DFT results

r2SCAN+rVV10 predicts that ThRhAs in F$\bar{4}$3m, cubic has an enthalpy of formation of -1.17 eV atom⁻¹.

an optimally tuned hybrid (PBE-based, with a spin-orbit correction) gives BaGeH$_{3}$ in C2/m, monoclinic a calculated smallest vertical gap minus fundamental gap at the optimally tuned hybrid level of 0.22 eV.

DFT (PBE) gives Mo5PtB2 in I4/mcm a shear modulus G of 115 GPa and a Young's modulus E of 303 GPa.

r2SCAN meta-GGA gives B33 ZrNi in Cmcm, orthorhombic an enthalpy of formation of -0.46 eV atom⁻¹. Measurements on it find a formation enthalpy of -101 kJ/mol (298 K, direct synthesis calorimetry).

r2SCAN meta-GGA gives KBaBi in P$\bar{6}$2m, hexagonal a net magnetic moment μ of 0.00 μB per atom.

HSE06 hybrid DFT predicts that Ba$_{2}$AgBSe$_{4}$ in Fddd, orthorhombic has a calculated VBM–CBM gap of 2.75 eV.

r2SCAN+U gives CuVO3 in I4/mmm a calculated min. direct gap of 1.59 eV.

DFT-LDA gives ordered K$_{0.5}$Na$_{0.5}$Si$_{4}$ in P2/m, monoclinic (compare: elements) a V$_{LDA}$ of 23.08 Å^3/atom and a LDA formation energy of 0.017 eV atom⁻¹.

HSE06 hybrid DFT predicts that Ag$_{4}$BaS$_{3}$ in P4/mmm, tetragonal has a calculated min. direct gap of 1.02 eV.

r2SCAN+rVV10 gives CsYCoS3 in Cmcm a volume of 26.3 Å^3/atom.

r2SCAN meta-GGA gives ThNiIn in P$\bar{6}$2m, hexagonal a density ρ of 10.48 g/cm3, a ΔE vs. competing phases of -32 meV per atom, a cohesive energy E$_{c}$ of 4.85 eV atom⁻¹ and a D(E$_{F}$) of 0.51 per eV per atom.

r2SCAN meta-GGA gives Sc$_{3}$OsCl$_{3}$ in P2$_{1}$/m, monoclinic a volume of 22.8 Å^3/atom.

r2SCAN+rVV10 predicts that Cs2HgPb in P63/mmc has an enthalpy of formation of -0.26 eV atom⁻¹.

DFT (PBE) predicts that LiCo2 in Fd-3m has a maximum local moment m$_{max}$ of 1.69 μB, a saturation magnetization of 0.96 T, a magnitude of the spin polarization at the Fermi level of 65 % and a magnetic energy difference ΔE = E$_{other}$ − E$_{FM}$ (lowest-energy other order) of 109 meV per magnetic atom.

DFT (PBE) predicts that TaReSi in Ima2, orthorhombic has a calculated VBM–CBM gap of 0.00 eV. Experiment gives TaReSi (Ima2) a band gap of 0 eV (a metal, no gap).

r2SCAN meta-GGA gives CdCrO$_{3}$(SO$_{4}$) in P$\bar{1}$, triclinic an enthalpy of formation of -1.56 eV atom⁻¹.

a learned potential (on structures that it relaxed and DFT didn't) predicts that NaZnPO$_{4}$ in Cmcm, orthorhombic (ion: Na, by: vacancy, directions: 1) has an activation energy for Na vacancy hopping (machine-learned force field) of 0.25 eV.

DFT (PBE) predicts that V2Ir7 in Cmmm has a volume of 14.1 Å^3/atom.

DFT (PBE) predicts that NaLaMn$_{2}$O$_{6}$ in Imma, orthorhombic has a maximum local moment m$_{max}$ of 2.35 μB, a saturation magnetization of 0.00 T, a magnitude of the spin polarization at the Fermi level of 0.0 % and a magnetic energy difference ΔE = E$_{other}$ − E$_{FM}$ (lowest-energy other order) of -4 meV per magnetic atom.

r2SCAN+U gives K$_{2}$CoPdF$_{6}$ in P2$_{1}$/c, monoclinic a volume of 14.4 Å^3/atom.

DFT (PBEsol) gives CrMn2GaB4 in Pmmm a net magnetic moment μ of 0.00 μB per atom.

r2SCANh predicts that LiBaIn$_{3}$N$_{4}$ in Cm, monoclinic has a calculated VBM–CBM gap of 1.45 eV.

r2SCAN+U+rVV10 predicts that LiMnGe$_{2}$O$_{6}$ in Pmna, orthorhombic has an enthalpy of formation of -1.98 eV atom⁻¹.

DD-r2SCANH with spin-orbit coupling gives Cs$_{2}$SnI$_{2}$Br$_{4}$ in I4/mmm, tetragonal a calculated VBM–CBM gap of 2.31 eV. In experiments on Cs2SnI2Br4 (alloy, Fm-3m), the optical gap is 1.63 eV (film, UV-vis-NIR absorption edge).

r2SCAN meta-GGA gives IrZn2In in Cmcm a volume of 17.6 Å^3/atom.

r2SCAN+rVV10 predicts that AcOF in R$\bar{3}$m, rhombohedral has a calculated min. direct gap of 4.73 eV.

DFT (PBE) predicts that NaBO$_{2}$ in Fd$\bar{3}$m, cubic has a volume of 9.8 Å^3/atom. As measured, NaBO2 (R-3c) has a volume of 11.08 Å³/atom (diffraction).

r2SCAN meta-GGA predicts that Cs12Ag6F19 in P21/m has a density ρ of 5.05 g/cm3, a ΔE vs. competing phases of 44 meV per atom and a cohesive energy E$_{c}$ of 3.41 eV atom⁻¹.

r2SCAN+U gives VTcCl$_{4}$F$_{2}$ in C2/m, monoclinic a maximum local moment m$_{max}$ of 2.03 μB, a saturation magnetization of 0.00 T and a magnetic energy difference ΔE = E$_{other}$ − E$_{FM}$ (lowest-energy other order) of -139 meV per magnetic atom.

r2SCAN meta-GGA gives Mg$_{2}$Pt in I4/mcm, tetragonal a compression modulus of 76 GPa.

r2SCAN meta-GGA predicts that Co$_{3}$VSe$_{4}$ in P$\bar{4}$3m, cubic has a density ρ of 5.21 g/cm3, a ΔE vs. competing phases of 113 meV per atom, a cohesive energy E$_{c}$ of 4.01 eV atom⁻¹ and a D(E$_{F}$) of 0.36 per eV per atom.

r2SCAN meta-GGA gives Li$_{5}$In in P6/mmm, hexagonal a density ρ of 2.20 g/cm3, a ΔE vs. competing phases of 13 meV per atom, a cohesive energy E$_{c}$ of 1.92 eV atom⁻¹ and a D(E$_{F}$) of 0.37 per eV per atom.